Calculated properties

[r²SCAN+SOC] Hf2Ta3NbC6 (space group Pm), neutral Hf vacancy (site 2 of 2), 24-atom cell, from the pure elements (remark: doubtful: it includes the strain energy of another functional's geometry): formation energy = 6.20 eV
[r2SCAN] galena (PbS) (space group Fm-3m), (001) surface, 15.0 Å film: ionization potential = 4.43 eV [experimental value: PbS (Fm-3m): ionisation energy 5 eV (photoemission threshold)]
[PBEsol] CsKAg4Cl4IBr (space group Pm, no. 6): elastic Debye temperature = 94.25 K
[PBE] PbSnTe2 (110) (space group P4/mmm, no. 123), 16.2 Å slab: mean distance to the nearest neighbour = 3.144 Å, distance between the film's outermost nuclei = 13.15 Å, shortest distance between two atoms = 3.055 Å
[PBE] Cs4F2ICl (space group P4/m, no. 83): calculated band gap = 3.31 eV
[revPBE] VInB2O6 (space group R-3, no. 148): largest spin moment on one atom = 1.842 μB
[PBEsol] CrFeAs (space group P4/nmm, no. 129) (remark: doubtful; without LO-TO splitting): highest zone-center phonon = 331 cm-1 [experimental value: CrFeAs (P-62m): highest zone-centre phonon 318 cm⁻¹ (295 K, polarised infrared reflectance)]
[SCAN] Ge4Si3C (010) (space group Cm, no. 8), 9.4 Å slab: ionization potential = 4.97 eV